Calculated properties

We ran rVV10 on In4SeS3 (Cm, #8) (-0.5% biaxial strain in the (100) plane) (remark: without LO-TO splitting) and found that its highest phonon wavenumber at q = 0 (without LO–TO splitting) is 286 cm^-1.

We ran Stillinger-Weber (force field) on Cd3ZnSeTe3 (Cm, #8) (remark: without LO-TO splitting) and found that its highest phonon wavenumber at q = 0 (without LO–TO splitting) is 283 cm^-1.

When Zn2Ag2Al (I4/mmm) is calculated with GGA-PBEsol (remark: without LO-TO splitting), the highest phonon wavenumber at q = 0 (without LO–TO splitting) is 235 cm^-1.

When Ba2LiO2Br (R-3m, #166) is calculated with GGA-PBEsol (remark: without LO-TO splitting), the highest phonon wavenumber at q = 0 (without LO–TO splitting) is 794 cm^-1.

When LaAu2Zn2 (I4/mmm) (+1.5% uniaxial strain along [001], other dimensions held) is calculated with HSE06 hybrid DFT (remark: without LO-TO splitting), the highest phonon wavenumber at q = 0 (without LO–TO splitting) is 152 cm^-1.

We ran MACE-MPA-0 (machine-learned potential) on Au2CdGeSe2S2 (P1, #1) (remark: without LO-TO splitting) and found that its highest phonon wavenumber at q = 0 (without LO–TO splitting) is 354 cm^-1.

When TaMoSi (Ima2, #46) is calculated with PET-MAD-S 1.6 (machine-learned potential) (remark: without LO-TO splitting), the highest phonon wavenumber at q = 0 (without LO–TO splitting) is 433 cm^-1.

When Mg8SeSTe6 (Pm) is calculated with HSE06 hybrid DFT (remark: without LO-TO splitting), the highest phonon wavenumber at q = 0 (without LO–TO splitting) is 313 cm^-1.

We ran GGA-PBEsol on BaO (P42/mnm) (remark: without LO-TO splitting) and found that its highest phonon wavenumber at q = 0 (without LO–TO splitting) is 386 cm^-1. In experiments on BaO (Fm-3m), the highest zone-centre phonon is 146 cm⁻¹ (infrared TO mode).

We ran r2SCAN meta-GGA on Al3NPAs (Imm2) (+0.5% uniaxial strain along [010]) (remark: without LO-TO splitting) and found that its highest phonon wavenumber at q = 0 (without LO–TO splitting) is 533 cm^-1.

We ran GGA-PBEsol on In4Al2As3P3 (P3m1, #156) (remark: without LO-TO splitting) and found that its highest phonon wavenumber at q = 0 (without LO–TO splitting) is 430 cm^-1.

When CGeSi4 (P3m1, #156) is calculated with HSE06 hybrid DFT (remark: without LO-TO splitting), the highest phonon wavenumber at q = 0 (without LO–TO splitting) is 769 cm^-1.

We ran GGA-PBEsol on VW (Fd-3m, #227) (on the lattice of TaW) (remark: without LO-TO splitting) and found that its highest phonon wavenumber at q = 0 (without LO–TO splitting) is 224 cm^-1.

We ran r2SCAN meta-GGA on Ga2Se3 (I41md) (-1.2% biaxial strain in the (001) plane) (remark: without LO-TO splitting) and found that its highest phonon wavenumber at q = 0 (without LO–TO splitting) is 309 cm^-1.

We ran rVV10 on TiMo3Se2Te6 (P3m1, #156) (+1% uniaxial strain along [1-100]) (remark: without LO-TO splitting) and found that its highest phonon wavenumber at q = 0 (without LO–TO splitting) is 296 cm^-1.

We ran GGA-PBEsol on BaMgTe2 (R-3m) (remark: without LO-TO splitting) and found that its highest phonon wavenumber at q = 0 (without LO–TO splitting) is 203 cm^-1.